Calculated properties

TiSnSe2Te2 in P2/m, No. 10 by DFT (LDA) (remark: without LO-TO splitting) -> highest zone-center phonon frequency 267 cm-1
PuSi2 in I41/amd, No. 141 by optB88-vdW+SOC (remark: not the ground state) -> net magnetic moment 1.5 μB/atom
C20H12F2N4O4 in C2/c, No. 15, (100) plane strained biaxially by +1% by rVV10 -> lattice constant a 10.12 Å, lattice constant b 9.693 Å, lattice constant c 17.35 Å, density 1.625 g/cm³, mean distance to the nearest neighbour 1.187 Å, shortest distance from N to its first shell of neighbours 1.337 Å; vs experiment: C20H12F2N4O4 (C2/c): a = 10.8, b = 9.616, c = 17.421 Å (single crystal, 293 K, single-crystal diffraction, on the paper's own axes)
K2CdH4 in I4/mmm, No. 139 by SevenNet-0 (machine-learned potential) -> lowest optical phonon at the zone centre (negative if imaginary) -298.9 cm⁻¹
AlGaMgO4 in R3m by DFT-PBEsol -> mean electron effective mass 0.30 m_e
Nb3Si5C6Ge2 in P3m1, No. 156 by r2SCAN+rVV10 -> density 4.981 g/cm³, mean distance to the nearest neighbour 2.000 Å, lattice constant a 3.151 Å, lattice constant c 24.67 Å, mean distance from the Nb site to its first shell of neighbours 2.063 Å
Ruddlesden-Popper Sr2SnO4 in I4/mmm, No. 139, -3% uniaxial strain parallel to [110] by DFT-r2SCAN -> theoretical smallest direct gap 3.988 eV; vs experiment: unstrained Sr2SnO4 (Cmce): optical gap = 4.6 eV (roughly, at an unstated temperature, by optical absorption)
Rb2SbSeCl5 in I4mm, No. 107 by LAK -> theoretical smallest direct gap 0.676 eV
GaSeBr7 in Pc, No. 7, +2% uniaxial strain parallel to [100] by PBEsol0 -> theoretical band gap 3.8 eV
Hf3Pt in Pm-3n, No. 223 by DFT-HSE06 -> volume 20 Å³/atom
SrOsF6 in R-3, No. 148 by DFT-r2SCAN -> volume 13 Å³/atom
Sr2Ta2O7 in C2/m by SevenNet-0 (machine-learned potential) -> formation energy -3.0 eV/atom
MgAu5Sn in P4/mmm, No. 123 by PET-OMat-S (machine-learned potential) -> bulk modulus 89 GPa
rock-salt ZnO in Fm-3m, +1.5% uniaxial strain along [001] by DFT-HSE06 -> density 6.893 g/cm³, mean distance to the nearest neighbour 2.126 Å, shortest distance from O to its first shell of neighbours 2.126 Å, longest distance from O to its first shell of neighbours 2.169 Å, mean transverse strain -0.534 %; vs experiment: unstrained ZnO (rock salt, Fm-3m): density = 6.91 g/cm³
HgZn7S7Se in P3m1, No. 156 by PET-MAD-S 1.6 (machine-learned potential) -> formation energy -0.9 eV/atom
PdS2 in Pnnm, No. 58, (100) plane strained biaxially by +3.6% by DFT-PBEsol -> volume 18 Å³/atom; vs experiment: unstrained PdS2 (Pbca): volume = 18.99 Å³/atom (diffraction)
Ca4Bi4O8IBr3 in Cm by DFT-PBEsol (remark: doubtful: the k-points may have missed a band edge, or a crossing of bands) -> mean electron effective mass 0.64 m_e
NiAgCu2In2 in P3m1 by PET-OMat-S (machine-learned potential) -> lowest optical phonon at the zone centre (negative if imaginary) 60.83 cm⁻¹
Sr2SiGeH12 in R-3m, No. 166, (0001) plane strained biaxially by +1.2% by DFT-HSE06 -> theoretical smallest direct gap 3.214 eV, energy relative to the unstrained cell 0.609 meV/atom, mean in-plane stress, positive in tension 0.970 GPa
Pt2AsN3 in P21, No. 4 by DFT (LDA) -> density of states within about 0.4 eV of the Fermi level 0.081 states/eV per atom
C7H5IO2 in P21, No. 4 by r2SCAN+rVV10 -> formation energy -0.2 eV/atom
Sc6BC in P2/m, No. 10 by DFT-r2SCAN -> formation energy -0.2 eV/atom
WNb6 in I4/mmm, No. 139 by TM (remark: doubtful) -> density of states within about 0.2 eV of the Fermi level 1.312 states/eV per atom
PdCo4 in I4/m by PET-OMat-S (machine-learned potential) -> lowest optical phonon at the zone centre (negative if imaginary) 157.8 cm⁻¹